Zr₂CuSb₃ (P4̄m2) by r2SCAN, from the optical spectrum -> ω_p,intra 3.58 eV
CuBO₂ (I4̄2d) by a calculation of effective masses (r2SCAN on HSE06's structure, without spin-orbit coupling) -> hole effective mass in the lightest direction 6.80 m₀, effective hole mass m_h* along the direction of largest mass 47.08 m₀, energy separation to the next band at the valence band maximum 0.19 eV, minimum CB to CB+1 separation ΔE_min around the CBM 3.31 eV, smallest separation ΔE_min to the next band for near-edge hole states 0.00 eV
Hg₂GeS₄ (P4̄2m) by r2SCAN meta-GGA -> density ρ 5.74 g/cc, atomisation energy per atom 2.66 eV atom⁻¹
Pt₂Te₃ (P3̄m1) by rev-vdW-DF2 -> density ρ 9.00 g/cc, signed distance to the hull of all other phases (positive above) 196 meV/atom, density of states at the Fermi level 0.47 per eV per atom
Li₂Pd₃ (R3̄m) by r2SCAN meta-GGA -> atomic volume 14.0 Å^3/atom
VIrSi (Pnma) by r2SCAN meta-GGA -> enthalpy of formation -0.80 eV atom⁻¹
TiTaH₄ (I4₁/amd) by PBEsol, quasi-harmonic to first order -> orientationally averaged linear TEC α at T = 300 K (GGA-PBEsol) 5.2 ×10⁻⁶ K⁻¹, DFT-PBEsol average linear TEC in the range 300–1000 K 9.4 ×10⁻⁶ K⁻¹, GGA-PBEsol mean Grüneisen coefficient at 300 K 1.20, (∂P/∂T)_V at 300 K from PBEsol 2.56 MPa/K
KWO₂N (P4mm) by r2SCAN+rVV10 -> atomic volume 13.2 Å^3/atom
Pb₂HfS₄ (Cmce) by r2SCAN+rVV10 -> density ρ 6.88 g/cc, signed distance to the hull of all other phases (positive above) 100 meV/atom, atomisation energy per atom 4.67 eV atom⁻¹
ScTiRhPd (F-43m) by r2SCAN meta-GGA -> atomic volume 16.2 Å^3/atom
Cs2HgTiCl6 (Fm-3m) by HSE06 hybrid DFT -> theoretical energy gap 1.29 eV
HfTiSi2 (Amm2) by r2SCAN meta-GGA -> density ρ 7.37 g/cc, atomisation energy per atom 5.89 eV atom⁻¹, density of states at the Fermi level 0.268 per eV per atom
Hf2Ni (I4/mcm) by r2SCAN meta-GGA -> atomic volume 17.7 Å^3/atom [experimental value: volume = 17.95 Å³/atom (diffraction)]
Na2TiO3 (C2/m) by evGW0 from r2SCAN -> minimum direct band gap (evGW0) 6.07 eV
Ca3Y2Ti3O12 (Ia-3d), temperature: 300 by r2SCAN meta-GGA -> lattice thermal conductivity along [001] at 300 K obtained by solving the BTE with r2SCAN force constants 2.19 W/mK
PtGa4 (Im-3m) by r2SCAN meta-GGA -> atomic volume 19.6 Å^3/atom
Li3YBi2 (P-3m1), temperature: 300 by a constant relaxation time in r2SCAN with spin-orbit coupling -> Seebeck coefficient S at 300 K and zero doping -20 μV K⁻¹
RbZn₂Bi₂ (P4/nmm) by r2SCAN+rVV10 -> enthalpy of formation -0.21 eV atom⁻¹
BaPdP (P-6m2), wavelength: 633, thickness: 10 by r2SCAN meta-GGA -> minimum plasma frequency over polarization directions 1.08 eV, width of the transparency window above the lowest plasmon 0.00 eV, reflectivity R(λ = 633 nm) 47 %, LSPR quality factor −ε′/ε″ (λ = 633 nm) 0.00, perceptual lightness L* 77, colour coordinate a* -6
Ni₃Pd₃Ge₂Si (P6̄2m) by DFT-LDA -> atomic volume 12.5 Å^3/atom
silver cadmium iodide (Ag₂CdI₄) (I4̄2m) by r2SCAN+rVV10 -> theoretical direct band gap 2.15 eV
Cd₃IBr₅ (Pmn2₁) by r2SCAN meta-GGA -> density ρ 5.01 g/cc, signed distance to the hull of all other phases (positive above) 24 meV/atom, atomisation energy per atom 2.22 eV atom⁻¹
VMoO₅(OH) (Cm) by r2SCAN meta-GGA -> enthalpy of formation -2.02 eV atom⁻¹
YThS₂ (R3̄m) by GGA-PBEsol -> electron-phonon resistivity at 300 K 12.0 μΩ cm
ordered In₀.₅Ga₀.₅Te (R3m) by r2SCAN meta-GGA -> r2SCAN electronic dielectric constant 9.46
KBrCl₄ (I4/mcm) by r2SCAN+rVV10 with independent particles and HSE06's gap, at 589 nm -> birefringence at 589 nm (if below the direct band gap) 0.452, sub-direct-gap refractive index n(589 nm) 2.32
K3B6O10Cl (R3m), gap: HSE06, wavelength: 532, thickness: 500 by r2SCAN with independent particles and HSE06's gap -> high-frequency dielectric constant ε_∞ in the independent-particle approximation 2.44
sulvanite-type copper niobium sulfide by r2SCAN+rVV10 -> effective hole mass m_h* along the direction of largest mass 0.95 m₀, energy separation to the next band at the valence band maximum 0.00 eV, minimum CB to CB+1 separation ΔE_min around the CBM 0.53 eV, min[E_VB1(k) − E_VB2(k)] for the top two valence bands near the VBM 0.00 eV
SrBe₂N₂ (I4/mcm) by r2SCAN meta-GGA -> density ρ 3.75 g/cc, signed distance to the hull of all other phases (positive above) -122 meV/atom, atomisation energy per atom 5.02 eV atom⁻¹
Ag₃Sn (Pm3̄m) by r2SCAN meta-GGA -> density ρ 9.73 g/cc, signed distance to the hull of all other phases (positive above) 43 meV/atom, atomisation energy per atom 2.92 eV atom⁻¹, density of states at the Fermi level 0.29 per eV per atom [experimental value: Ag3Sn (Pmmn): density = 9.83 g/cm³ (aged filings)]
magnesium chlorite (Mg(ClO₂)₂) (C2/m) by r2SCAN+rVV10 -> frequency of the softest optical mode at the Brillouin-zone center -161 cm-1, maximum zone-center phonon frequency with LO-TO splitting 946 cm-1
PdAgH (R3m) by r2SCAN with the coupling to phonons -> electronic specific heat coefficient γ calculated with r2SCAN 1.75 mJ/(mol K²)